1. SrSbF5 (Pbcm): r2SCAN+rVV10 volume 15.1 Å³/atom; vs observed: volume 15.55 Å³/atom (diffraction)
2. Bi8Te9 (R-3m): r2SCAN+rVV10 volume 35.0 Å³/atom; vs observed: volume 34.02 Å³/atom (diffraction)
3. BaPd2Bi2 (P21/m): r2SCAN meta-GGA volume 26.5 Å³/atom
4. kingstonite (Rh3S4): r2SCAN meta-GGA volume 16.0 Å³/atom